DFT results

Task: estimate the PBEsol result for CrCo7 (P-6m2, #187) (remark: doubtful).
Answer: average volume per atom 10.3 Å³ per atom

Q: What does TASK give for silver metaphosphate (R-3, #148)?
A: The calculated E_gap is 2.37 eV.

Task: estimate the PBEsol result for Mg2SiS4 (P-3m1, #164).
Answer: directionally averaged hole effective mass (harmonic mean) 2.438 m0

Task: estimate the r2SCAN result for UAu2Si2 (I4/mmm, #139).
Answer: calculated E_gap 0.00 eV
In experiments on it, the band gap is 0 eV (a metal, no gap).

Task: estimate the PBEsol result for MoPd8 (I4/mmm, #139) ((001) biaxial strain, ε = -0.75%).
Answer: average volume per atom 14.5 Å³ per atom

Q: What does r2SCAN give for Cu2HgSnSSe3 (Cm) (-0.5% uniaxial strain along [001])?
A: The average volume per atom is 23.8 Å³ per atom.

Task: estimate the PBEsol result for zirconium silicon sulfide (P4/nmm, #129) ((110) biaxial strain, ε = -2%).
Answer: wavenumber of the lowest-lying optical phonon at the Brillouin zone centre (negative if imaginary) 134.0 cm^-1

Task: estimate the r2SCAN result for Li4Nb4SO7 (Cm, #8) (+2.25% (001) biaxial strain, out-of-plane dimension fixed).
Answer: directionally averaged hole effective mass (harmonic mean) 0.725 m0, strain energy 10.05 meV/atom and mean in-plane normal stress in the tension-positive convention 6.919 GPa

Q: What does SCAN give for La2YIn3S6 (C2/m)?
A: The calculated E_gap is 1.64 eV.

Task: estimate the rMS-RPBEl result for Rb2SBr4 (I4/mmm, #139).
Answer: calculated E_gap 2.37 eV

Task: estimate the r2SCAN result for CrPt2Ga (P4/mmm, #123).
Answer: average volume per atom 14.8 Å³ per atom

Task: estimate the r2SCAN+rVV10 result for epsilon-nickel nitride (ε_[1-100] = +1%, uniaxial).
Answer: DOS within ~0.2 eV of EF 0.569 states/eV per atom

Task: estimate the PET-OMat-S (machine-learned potential) result for Ti8Co4SnSb3 (Cm, #8).
Answer: wavenumber of the lowest-lying optical phonon at the Brillouin zone centre (negative if imaginary) 67.10 cm^-1

Q: What does revTPSS give for Hg3AsCl3 (Pm, #6)?
A: The calculated E_gap is 0.62 eV.

Task: estimate the OFR2 result for Ca4BiS2Cl (I4/mmm, #139).
Answer: directionally averaged hole effective mass (harmonic mean) 0.401 m0

Task: estimate the r2SCAN result for lanthanum cobalt oxide (R-3c, #167) ((0001) biaxial strain, ε = -0.5%).
Answer: strain perpendicular to the (0001) plane 0.400 %

Task: estimate the r2SCAN+SOC result for tetragonal rutile vanadium dioxide.
Answer: DOS within ~0.2 eV of EF 0.461 states/eV per atom, maximum local spin moment 1.112 Bohr magnetons and magnitude of the largest atomic orbital magnetic moment 0.022 Bohr magnetons

Q: What does PBEsol give for MoFe2B4 (Immm, #71)?
A: The average volume per atom is 8.1 Å³ per atom.
Measurements on it find a volume of 8.47 Å³/atom (diffraction).

Q: What does MS-PBEl give for KOsOBr4 (C2/m, #12) (-2.4% [001] uniaxial strain, lateral dimensions fixed)?
A: The calculated E_gap is 0.00 eV.

Q: What does r2SCAN give for CaIrAl4Si2 (P4/mmm)?
A: The DOS within ~0.2 eV of EF is 0.184 states/eV per atom.

Task: estimate the rVV10 result for C8H10N2O6 (P1, #1) (+2.4% [100] uniaxial strain, lateral dimensions fixed).
Answer: strain energy 0.678 meV/atom and uniaxial stress σ (positive in tension) 1.007 GPa

Task: estimate the PBE0 result for MnNiCl6 (P-31m).
Answer: calculated E_gap 2.59 eV

Q: What does LDA give for HfZr3SnO10 (R3m, #160) (remark: doubtful: it includes the strain energy of another functional's geometry)?
A: The formation energy per atom is -3.50 eV/atom.

Q: What does PET-OMat-S (machine-learned potential) give for YRh4Si6 (I-42m, #121) (remark: without LO-TO splitting)?
A: The highest phonon wavenumber at q = 0 (without LO–TO splitting) is 442 cm^-1.